Simulation summary

At the r²SCAN level, Pd7Ga in Fm-3m shows a mean atomic volume of 15 Å³/atom.

According to r²SCAN, orthorhombic Pr₃Co₃Ga intermetallic in Cmcm (spin polarisation off) has a mean atomic volume of 20 Å³/atom.

At the r²SCAN level, ThFe2Co3 in Cmmm shows a mean atomic volume of 15 Å³/atom.

According to r²SCAN, tetragonal Cs₃YF₆ (cesium yttrium fluoride) in I4/mmm has a mean atomic volume of 25 Å³/atom. Measurements on Cs3YF6 (I4/mmm) find a volume of 23.21 Å³/atom (diffraction).

According to revTPSS, cubic BaCd intermetallic in Pm-3m has a mean atomic volume of 37 Å³/atom.

At the r²SCAN level, tetragonal CrNi₄ intermetallic in I4/m shows a mean atomic volume of 11 Å³/atom.

According to r2SCAN+rVV10, orthorhombic Nb₂CuSi₂ (niobium copper silicide) in Immm has a mean atomic volume of 14 Å³/atom.

According to GGA-PBEsol, monoclinic V₆W₃Mo intermetallic in P2₁/m has a mean atomic volume of 14 Å³/atom.